{"formula": "RuAl2", "sg": "Fddd", "case": "-2% uniaxial strain along [100]", "xc": "DFT-r2SCAN", "remark": "doubtful: the gap is so narrow that the bands may be crossed or inverted", "theoretical E_gap [eV]": 0.1, "lab value": "unstrained RuAl2 (Fddd): band gap 0.3 eV (polycrystal, 95% dense, Arrhenius fit of resistivity above 500 K)"}
{"formula": "SnZnO₂", "sg": "P4mm", "xc": "HSE06@PBE", "theoretical E_gap [eV]": 2.2}
{"formula": "In2AlP3", "sg": "I-4m2", "xc": "SCAN", "theoretical E_gap [eV]": 1.8}
{"formula": "HfSn₃O₈", "sg": "Pm", "xc": "mBJ", "theoretical E_gap [eV]": 4.2}
{"formula": "NbW₂MoSi₈", "sg": "Cmmm", "case": "biaxially strained by -1.5% in the (100) plane", "xc": "DFT-PBE", "theoretical E_gap [eV]": 0.0}
{"formula": "PdPtSi₂", "sg": "Pmn2₁", "case": "biaxially strained by +2% in the (001) plane", "xc": "DFT-PBE", "theoretical E_gap [eV]": 0.0}
{"formula": "ordered Cd₀.₅Hg₀.₅S", "sg": "Pmn2₁", "xc": "PBE0", "theoretical E_gap [eV]": 1.7}
{"formula": "MgCl2", "case": "sheet", "xc": "HSEsol", "theoretical E_gap [eV]": 7.4}